DFT results

According to GAM, In5GaN2As4 [Cm] (-2% biaxial strain in the (010) plane) has an E_strain of 6.573 meV/atom and a half-trace of the in-plane stress tensor (compression negative) of -2.055 GPa. At the DFT-r2SCAN level, V3B4 [Immm, No. 71] ([001] axis strained uniaxially by -1.5%) shows a V/N of 8 Å³ per atom. Measurements on unstrained V3B4 (Immm) find a volume of 8.52 Å³/atom (diffraction). At the DFT-r2SCAN level, ZrIrCo4 [F-43m] (+1% uniaxial strain along [001]) shows a mean density of states in a window of roughly ±0.2 eV centred on EF of 0.831 states/eV per atom, a near-EF spin polarization of -44.46 %, a maximum site-projected spin moment of 1.871 Bohr magnetons, an orbital magnetic moment μL of the most magnetic species of 0.068 Bohr magnetons, an E_strain of 0.902 meV/atom and a uniaxial stress σ (positive in tension) of 2.055 GPa. According to HSE12s, RuPtPdCu [F-43m, No. 216] (lattice fixed to that of FePtPdCu) has a magnetic moment of 0.9 μB per atom.